Task: estimate the MACE-MPA-0 (machine-learned potential) result for Ti4WCu3 (P4/mmm, no. 123) (remark: without LO-TO splitting).
Answer: top optical phonon 231 cm⁻¹

Q: What does MACE-MPA-0 (machine-learned potential) give for InAl6As3Sb4 (R3m, no. 160) (remark: without LO-TO splitting)?
A: The top optical phonon is 330 cm⁻¹.

Q: What does PET-OMat-S (machine-learned potential) give for Rb2TiBr4I2 (C2/m) (remark: without LO-TO splitting)?
A: The top optical phonon is 249 cm⁻¹.

Q: What does EAM (force field) give for Ti3Ni13 (P-6m2) (remark: without LO-TO splitting)?
A: The top optical phonon is 360 cm⁻¹.

Q: What does MACE-MPA-0 (machine-learned potential) give for TaMn4PtC2 (Immm, no. 71) (remark: without LO-TO splitting)?
A: The top optical phonon is 459 cm⁻¹.

Q: What does HISS give for K2TiN2 (P-3m1, no. 164) (remark: without LO-TO splitting)?
A: The top optical phonon is 601 cm⁻¹.

Q: What does PET-OMat-S (machine-learned potential) give for MoCu3Te4 (P-43m) (remark: without LO-TO splitting)?
A: The top optical phonon is 246 cm⁻¹.

Task: estimate the PET-OMat-S (machine-learned potential) result for InGa6P7 (I-4m2, no. 119) (remark: without LO-TO splitting).
Answer: top optical phonon 372 cm⁻¹

Task: estimate the DFT-r2SCAN result for Pt4In3Tl (Fmmm, no. 69) (remark: without LO-TO splitting).
Answer: top optical phonon 170 cm⁻¹

Q: What does rVV10 give for C28H18N2O2 (P21/c, no. 14) (at 4.5 GPa) (remark: without LO-TO splitting)?
A: The top optical phonon is 3388 cm⁻¹.
When C28H18N2O2 (P21/c) at ambient pressure is measured, the highest zone-centre phonon is 3376 cm⁻¹ (powder, infrared absorption in KBr).

Q: What does DFT-PBEsol give for TaNbCo6 (Pmm2, no. 25) (remark: without LO-TO splitting)?
A: The top optical phonon is 280 cm⁻¹.

Q: What does DFT-PBEsol give for V3Mn4Ga (Pmmm) (remark: without LO-TO splitting)?
A: The top optical phonon is 346 cm⁻¹.

Task: estimate the SevenNet-l3i5 (machine-learned potential) result for SnGe4O5 (C2/m) (remark: doubtful: it relaxed to a cell whose proportions differ from the given one's by over 8%; without LO-TO splitting).
Answer: top optical phonon 611 cm⁻¹

Q: What does DFT-HSE06 give for TaW6Co (P4/mmm) (remark: without LO-TO splitting)?
A: The top optical phonon is 227 cm⁻¹.

Q: What does PET-OMat-S (machine-learned potential) give for TlIn4I5 (R-3m, no. 166) (remark: without LO-TO splitting)?
A: The top optical phonon is 89 cm⁻¹.

Task: estimate the SevenNet-0 (machine-learned potential) result for MgSc2SiO6 (P-6m2) (remark: without LO-TO splitting).
Answer: top optical phonon 1010 cm⁻¹

Task: estimate the GFN1-xTB (tight binding) result for Pd6S (R-3m, no. 166) (remark: without LO-TO splitting).
Answer: top optical phonon 188 cm⁻¹

Task: estimate the DFT-PBEsol result for AuGaO2 (P63/mmc, no. 194) (on the lattice of AgGaO2) (remark: without LO-TO splitting).
Answer: top optical phonon 691 cm⁻¹

Q: What does SevenNet-l3i5 (machine-learned potential) give for Mn2IrCo2AuAl2 (Imma, no. 74) (remark: doubtful: it relaxed to a cell whose proportions differ from the given one's by over 8%; without LO-TO splitting)?
A: The top optical phonon is 330 cm⁻¹.

Q: What does DFT-r2SCAN give for Mo3Co3Ni2 (Pmm2) (remark: doubtful; without LO-TO splitting)?
A: The top optical phonon is 323 cm⁻¹.

Q: What does DFT-r2SCAN give for dolomite CaMgC2O6 (-0.8% uniaxial strain along [11-20]) (remark: without LO-TO splitting)?
A: The top optical phonon is 1456 cm⁻¹.
As measured, unstrained CaMgC2O6 (R-3) has a highest zone-centre phonon of 1441 cm⁻¹ (295 K, Raman).

Task: estimate the DFT-PBEsol result for Hf3NbCN3 (Amm2, no. 38) (remark: without LO-TO splitting).
Answer: top optical phonon 658 cm⁻¹

Q: What does PET-OMat-S (machine-learned potential) give for Zr2Ru3PdSi2Ge (Amm2, no. 38) (remark: without LO-TO splitting)?
A: The top optical phonon is 390 cm⁻¹.

Task: estimate the MACE-MPA-0+D3(BJ) (machine-learned potential) result for CClAs (I4mm) (remark: without LO-TO splitting).
Answer: top optical phonon 1240 cm⁻¹